{"formula": "δ-zinc chloride", "case": "(100) surface plane, 12.8 Å thick", "xc": "TPSS", "calculated band-gap energy [eV]": 3.56}
{"formula": "Ga3AlAs4", "sg": "Cm", "case": "(010) surface plane, 6.0 Å thick", "xc": "PBEsol", "electron affinity χ [eV]": 4.45}
{"formula": "HfSnSe2Te2", "sg": "Pm", "case": "sheet, 2 layers", "xc": "optB88-vdW", "DOS within ~0.2 eV of EF [states/eV per atom]": 0.253}
{"formula": "NbNO", "sg": "I41md", "case": "(110) surface plane, 7.0 Å thick", "xc": "HSE06@PBE", "electron affinity χ [eV]": 3.81}
{"formula": "ZnSc2GeO6", "sg": "R3", "case": "F-for-O substitution (4-fold site), doped with 16.7% fluorine", "xc": "revPBE", "remark": "doubtful: the moment doesn't fit the electron count, so bands are partly filled on this k-mesh", "calculated maximum gap around the Fermi energy [eV]": 1.746, "calculated energy gap between occupied and unoccupied states [eV]": 0.000}
{"formula": "MgO", "case": "(110) film, about 10 Å thick", "xc": "HSE06@PBE", "electron affinity χ [eV]": 2.30}
{"formula": "Hf3Ge3N8", "sg": "Imm2", "case": "O-for-N substitution (next to 2 Ge and 2 Hf), 1/16 substitution", "xc": "r2SCAN", "substitution energy [eV]": -2.31}
{"formula": "W3Ge2Si4", "sg": "Fmm2", "case": "(100) surface plane, 6.9 Å thick", "xc": "optB86b-vdW", "remark": "doubtful: it includes the strain energy of another functional's geometry", "surface energy [J/m^2]": 2.35}
{"formula": "NiFeMn2", "sg": "P4/mmm", "xc": "LDA", "formation enthalpy [eV/atom]": 0.16}
{"formula": "Si3GeSn2", "sg": "Imm2", "case": "(100) surface, 8.2 Å film, hydrogen-capped", "xc": "LDA", "ionization energy [eV]": 4.40}
{"formula": "CuLiPO4", "sg": "P-1", "case": "N-for-O substitution (site 3 of 8), 1/16 substitution", "xc": "HSE03", "remark": "doubtful", "calculated maximum gap around the Fermi energy [eV]": 1.808}
{"formula": "W4Se7Te", "sg": "P3m1", "case": "neutral Se self-interstitial, vs. pure elements, 36 atoms/cell", "xc": "PET-OMat-S (machine-learned potential)", "remark": "doubtful: it includes the strain energy of another functional's geometry", "E_form [eV]": 3.37}
{"formula": "GeBi2Te4", "sg": "R3m", "xc": "vdW-DF-C09", "hole eff. mass (directional harmonic avg.) [m₀]": 0.185}
{"formula": "zinc silicon nitride (ZnSiN2)", "sg": "P3m1", "xc": "PBE", "hole eff. mass (directional harmonic avg.) [m₀]": 0.674}
{"formula": "GeSi2N4", "sg": "R3m", "case": "In-for-Si substitution (6-fold site), 1/8 substitution", "xc": "r2SCAN", "net spin magnetization integrated over the cell [Bohr magnetons]": 1, "highest spin magnetic moment among all atomic sites [Bohr magnetons]": 0.163}
{"formula": "V4TiSi3", "sg": "I4/mcm", "xc": "PBE", "volume per atom [Å3/atom]": 13.4}
{"formula": "Ru2HfSc", "sg": "P4/mmm", "case": "(110) surface plane, 9.1 Å thick", "xc": "PET-OMAD-S (machine-learned potential)", "surface energy [J/m^2]": 2.27}
{"formula": "tetragonal strontium titanate", "case": "neutral missing Sr atom, 30-atom supercell", "xc": "LDA", "calculated maximum gap around the Fermi energy [eV]": 1.726, "calculated energy gap between occupied and unoccupied states [eV]": 0.000, "observed": "undoped SrTiO3 (perovskite, I4/mcm): band gap = 3.22 eV (single crystal, 8 K, photoluminescence)"}
{"formula": "CdHg2ZnS4", "sg": "Cm", "xc": "PBE", "min. optical phonon freq. at Γ (imag. as negative) [cm⁻¹]": 23.55}
{"formula": "hexagonal indium nitride", "case": "(10-10) surface plane, 9.2 Å thick", "xc": "r2SCAN", "ionization energy [eV]": 5.22}
{"formula": "SnGeSi4O12", "sg": "C2", "xc": "rigid-ion Morse (force field)", "VRH shear modulus G [GPa]": 79.88, "polycrystalline Young's modulus (Hill) [GPa]": 200.8, "maximum zone-centre vibrational frequency of the computational cell [cm⁻¹]": 1043, "mixing energy relative to SnSi2O6 and GeSi2O6 in the C2/c structure [meV per atom]": 6.574, "νH": 0.257, "longitudinal sound velocity vl (polycrystalline) [km s⁻¹]": 7.873}
{"formula": "gamma-GaSe", "sg": "R3m", "case": "neutral H interstitial, 28-atom cell, Ga-rich", "xc": "PBE+D3", "remark": "doubtful: it includes the strain energy of another functional's geometry", "E_form [eV]": 1.56}
{"formula": "GaAlPAs", "sg": "Pmc21", "case": "(010) surface plane, 6.8 Å thick", "xc": "PBEsol", "surface energy [J/m^2]": 0.60}
{"formula": "RhRu", "sg": "P-6m2", "case": "(11-20) surface plane, 5.4 Å thick", "xc": "PBEsol", "⟨dNN⟩ [Å]": 2.550, "height difference between the highest and lowest nuclei in the film [Å]": 3.952, "minimum distance between any two atoms [Å]": 2.531}